First-principles data

Na₂S₄SiZn (I4̄) | PBEsol | theoretical smallest valence-to-conduction band separation at the same k-point 3.17 eV
BiGaO3 (Pcca) | HSE06 | theoretical smallest valence-to-conduction band separation at the same k-point 3.17 eV
copper(I) tetrabromoaluminate (CuAlBr₄) (P4̄2c) | HSE06 | theoretical smallest valence-to-conduction band separation at the same k-point 4.00 eV; vs experimental value: optical gap 4.39 eV (powder, diffuse reflectance onset)
LiSbTe₂ (R3̄m) | HSE06 | theoretical smallest valence-to-conduction band separation at the same k-point 1.18 eV
Zn3AlPS3 (R3m) | HSE06 | theoretical smallest valence-to-conduction band separation at the same k-point 3.03 eV
CaCs₂Te₂ (Ibam) | r2SCAN+rVV10 | theoretical smallest valence-to-conduction band separation at the same k-point 2.93 eV
K₂SnZn (Cmcm) | r2SCAN+rVV10 | theoretical smallest valence-to-conduction band separation at the same k-point 0.73 eV
BeP2O6 (C2) | HSE06 | theoretical smallest valence-to-conduction band separation at the same k-point 7.80 eV
GaInO₅Zn₂ (P6₃/mmc) | HSE06 | theoretical smallest valence-to-conduction band separation at the same k-point 3.07 eV | ρ 6.21 g/cm³ | ΔE vs. competing phases 13 meV atom⁻¹; vs experimental value: band gap 3.16 eV (powder, diffuse reflectance)
NaCa4Ta3S12 (I-42d) | HSE06 | theoretical smallest valence-to-conduction band separation at the same k-point 3.31 eV
MgCdS2 (Pna21) | r2SCAN | theoretical smallest valence-to-conduction band separation at the same k-point 2.81 eV
P₄RuSi₄ (P1) | HSE06 | theoretical smallest valence-to-conduction band separation at the same k-point 2.43 eV
CaCd2TeO6 (P21/c) | r2SCAN | theoretical smallest valence-to-conduction band separation at the same k-point 2.44 eV
Au₂BiTe₄Tl₃ (C2/m) | r2SCAN+rVV10 | theoretical smallest valence-to-conduction band separation at the same k-point 0.59 eV
Al₄O₉Sb₂ (Pbam) | HSE06 | theoretical smallest valence-to-conduction band separation at the same k-point 4.23 eV | theoretical Eg (with SOC) 4.12 eV
Sr2ZnWO6 (Fm-3m) | HSE06 | theoretical smallest valence-to-conduction band separation at the same k-point 4.64 eV
Au₂O₆Sr₃ (Amm2) | HSE06 | theoretical smallest valence-to-conduction band separation at the same k-point 3.46 eV
In₂S₂Te₃ (Cmc2₁) | HSE06 | theoretical smallest valence-to-conduction band separation at the same k-point 1.58 eV
ZrTiS6 (Pm) | HSE06+D3 | theoretical smallest valence-to-conduction band separation at the same k-point 1.48 eV | ρ 3.70 g/cm³ | ΔE vs. competing phases 19 meV atom⁻¹
As₂MoRu₂Ti (R3m) | HSE06 | theoretical smallest valence-to-conduction band separation at the same k-point 0.89 eV
ClS₄Sb₃ (P2₁) | HSE06 | theoretical smallest valence-to-conduction band separation at the same k-point 1.82 eV | theoretical Eg (with SOC) 1.73 eV
La₂MnO₆Pd (R3̄) | HSE06 | theoretical smallest valence-to-conduction band separation at the same k-point 2.18 eV
GaH₅Sr (P2₁) | HSE06 | theoretical smallest valence-to-conduction band separation at the same k-point 2.97 eV
1T'''-MoS2 (P31m) | HSE06 | theoretical smallest valence-to-conduction band separation at the same k-point 1.01 eV